## GaAlP2 (R3m), +2% biaxial strain in the (11-20) plane
PBE+D3(BJ) results
direction-averaged hole mass m_h (harmonic mean): 0.268 m_e

## GeTe (P63/mmc)
optB88-vdW results
formation energy per atom: -0.06 eV/atom
observed: GeTe (R3m): formation enthalpy -33.5 kJ/mol

## rhombohedral Se2 W1 (R3m), fixed WS2 cell
rev-vdW-DF2 results
calculated minimum direct band gap: 1.542 eV
observed: unstrained Se2 W1 (P63/mmc): smallest direct gap 1.62 eV (300 K, piezoreflectance)

## S3 Se1 W2, 2D sheet
DFT (PBE) results
electron effective mass m*: 0.34 m_e

## tetragonal Br1 Nd1 O1 (P4/nmm)
DFT (PBEsol) results
remark: not the ground state
calculated bandgap energy: 0.00 eV

## orthorhombic Se5 V2 (Pbam), under 10 GPa pressure
DFT (PBEsol) results
electronic density of states near the Fermi level (within about 0.4 eV): 0.651 states/eV per atom
near-E_F spin polarization: 16.97 %
largest local spin magnetic moment μ_spin: 0.747 Bohr magnetons

## anatase TiO2 (I41/amd), -1% biaxial strain in the (001) plane
DFT (PBEsol) results
strain energy per atom: 2.048 meV per atom
average in-plane stress (tensile positive): -2.747 GPa

## rhombohedral Mn1 S1 (R-3m)
PET-OMat-S (machine-learned potential) results
average volume per atom: 15.4 Å³/atom
observed: Mn1 S1 (F-43m): volume 21.95 Å³/atom (diffraction)

## rhombohedral Cu1 Mg1 Se2 (R3m)
DFT (PBEsol) results
calculated bandgap energy: 0.00 eV

## AlGaO3 (R3c)
DFT (PBEsol) results
average volume per atom: 9.1 Å³/atom

## cubic Ag1 Cl6 Ga1 K2 (Fm-3m), (111)-plane biaxial strain: -1%
HSE06@PBE results
calculated minimum direct band gap: 2.041 eV

## Br4 Cr4 O1 S3, 2D sheet, under an in-plane biaxial strain of +2%
DFT-LDA results
remark: doubtful
ionization potential: 5.79 eV

## tetragonal Co1 Fe9 Pt2 (P4/mmm)
DFT-LDA results
electronic density of states near the Fermi level (within about 0.4 eV): 0.976 states/eV per atom
near-E_F spin polarization: -37.03 %
largest local spin magnetic moment μ_spin: 2.740 Bohr magnetons

## HfZr4C2N3 (R-3m), +1.2% uniaxial strain along [0001]
DFT (PBE) results
average lateral strain: -0.267 %

## hexagonal diamond Si (P63/mmc), +3.6% biaxial (0001) strain at constant perpendicular cell length
DFT-LDA results
remark: without LO-TO splitting
maximum zone-center phonon frequency (no LO-TO splitting): 483 cm^-1
observed: unstrained Si (4-layer polytype, P63/mmc): highest zone-centre phonon 516 cm⁻¹ (powder, Raman at room temperature)

## orthorhombic Cr1 Na2 O4 (Cmcm)
r2SCAN meta-GGA results
formation energy per atom: -2.02 eV/atom
observed: formation enthalpy -317.6 kcal/mol, or -1.967 eV/atom (298 K)

## Ga2TeSe (P-3m1), -1.2% uniaxial strain along [0001]
PBE+D3(BJ) results
average lateral strain: 0.141 %

## HfWCN (P4/mmm)
DFT (PBEsol) results
electronic density of states near the Fermi level (within about 0.2 eV): 0.397 states/eV per atom
avg. Fermi velocity v_F: 7.361 10⁵ m/s

## tetragonal Hf1 O4 Sn1 (P-4m2), fixed HfTiO4 cell
GW (G0W0@PBE) results
calculated minimum direct band gap: 3.711 eV

## monoclinic Pd1 Pt1 Si2 (P21/m)
WC results
electronic density of states near the Fermi level (within about 0.2 eV): 0.237 states/eV per atom

## tetragonal Hf1 O8 Si2 Zr1 (I-4m2)
HSE06@PBE results
calculated bandgap energy: 6.98 eV

## Mo1 S4 Se2 W2, 2D sheet, under an in-plane biaxial strain of +4%
RPBE results
calculated minimum direct band gap: 1.346 eV

## trigonal Cr1 N3 Ti1 Zr1 (P3m1), fixed ZrTiMoN3 cell
DFT-LDA results
magnetization M: 0.34 Bohr magnetons per atom

## Ruddlesden-Popper Sr2ZrO4 (I4/mmm)
r2SCAN meta-GGA results
lowest zone-center optical phonon frequency (negative if imaginary): 33.28 cm^-1